## monoclinic Ba$_{2}$SrHf$_{3}$O$_{9}$ [P2/m]
HSE06@PBE results
theoretical width of the largest electronic gap close to E$_{F}$: 5.436 eV
theoretical HOMO-LUMO gap: 5.436 eV

## trigonal Sc$_{2}$GaN$_{3}$ [P-3m1]
GGA-PBEsol results
theoretical width of the largest electronic gap close to E$_{F}$: 0.691 eV
theoretical HOMO-LUMO gap: 0.691 eV

## tetragonal LiAgO [P-42m], $\mathrm{V_{O}}^{0}$ (next to 2 Ag and 2 Li), calculated in a cell of 24 atoms
HSE06+D4 results
theoretical width of the largest electronic gap close to E$_{F}$: 2.006 eV
theoretical HOMO-LUMO gap: 2.006 eV

## orthorhombic Cd$_{3}$MgS$_{2}$Se$_{2}$ [Cmm2]
r²SCAN results
theoretical width of the largest electronic gap close to E$_{F}$: 1.736 eV
theoretical HOMO-LUMO gap: 1.736 eV

## orthorhombic TiGeO$_{4}$ [Cmmm], $\mathrm{N_{O}}$ (next to 2 Ge and 1 Ti), dopant: N, 25%
HSE results
theoretical width of the largest electronic gap close to E$_{F}$: 2.141 eV
theoretical HOMO-LUMO gap: 2.141 eV
M$_{tot}$ per cell: 1 Bohr magnetons
largest atomic spin magnetic moment: 0.612 Bohr magnetons

## orthorhombic TiHfO$_{4}$ [Pmma], $\mathrm{Ti_{Hf}}^{0}$, calculated in a cell of 24 atoms
GGA-PBE results
theoretical width of the largest electronic gap close to E$_{F}$: 3.491 eV
theoretical HOMO-LUMO gap: 3.491 eV
experiment: TiHfO4 (orthorhombic, Pbcn): optical gap = 3.42 eV (nanostructure, nanocrystalline sputtered film, allowed indirect transition, optical transmission)

## Mg3ZnS2Te2 [Cmm2], neutral S interstitial, 32-atom cell
HSE06@PBE results
theoretical width of the largest electronic gap close to E$_{F}$: 2.577 eV
theoretical HOMO-LUMO gap: 2.577 eV

## orthorhombic HfZrO$_{4}$ [Pmn2$_{1}$], $\mathrm{Sc_{Zr}}$, 1/4 substitution
GGA-PBE results
theoretical width of the largest electronic gap close to E$_{F}$: 3.877 eV
theoretical HOMO-LUMO gap: 0.000 eV

## trigonal Al$_{3}$PAs$_{2}$ [P3m1]
HSE results
theoretical width of the largest electronic gap close to E$_{F}$: 2.120 eV
theoretical HOMO-LUMO gap: 2.120 eV

## InSbNi2O6 [R3], neutral Sb-on-In antisite, 40-atom cell
TPSS results
remark: not the ground state
theoretical width of the largest electronic gap close to E$_{F}$: 0.788 eV
theoretical HOMO-LUMO gap: 0.788 eV

## rhombohedral LuInScAlO$_{6}$ [R3]
HSE results
theoretical width of the largest electronic gap close to E$_{F}$: 5.288 eV
theoretical HOMO-LUMO gap: 5.288 eV

## rhombohedral Mg$_{2}$GeSiO$_{6}$ [R3], $\mathrm{Si_{Ge}}^{0}$, calculated in a cell of 40 atoms
r²SCAN results
theoretical width of the largest electronic gap close to E$_{F}$: 5.206 eV
theoretical HOMO-LUMO gap: 5.206 eV

## hexagonal SiC [P6$_{3}$mc], $\mathrm{Si_{C}}^{0}$ (site 1 of 2), biaxial ε$_{∥}$ = +3.6% on (0001), 32 atoms/cell
PBE0 results
theoretical width of the largest electronic gap close to E$_{F}$: 2.456 eV
theoretical HOMO-LUMO gap: 2.456 eV
experiment: undoped SiC (4H, P63mc): band gap = 3.2 eV (scanning tunnelling spectroscopy)

## Na4O8SSe [No. 22], nitrogen incorporated on the oxygen sublattice (4-fold site), sublattice concentration 1/16
GGA-PBEsol results
theoretical width of the largest electronic gap close to E$_{F}$: 2.670 eV
theoretical HOMO-LUMO gap: 0.674 eV

## orthorhombic In$_{3}$AlP$_{2}$As$_{2}$ [Pmm2], $\mathrm{Hg_{In}}$ (site 1 of 2), dopant: Hg, 16.7%
r²SCAN results
theoretical width of the largest electronic gap close to E$_{F}$: 0.772 eV
theoretical HOMO-LUMO gap: 0.000 eV

## β-Y$_{2}$Si$_{2}$O$_{7}$
DFT-LDA results
theoretical width of the largest electronic gap close to E$_{F}$: 4.736 eV
theoretical HOMO-LUMO gap: 4.736 eV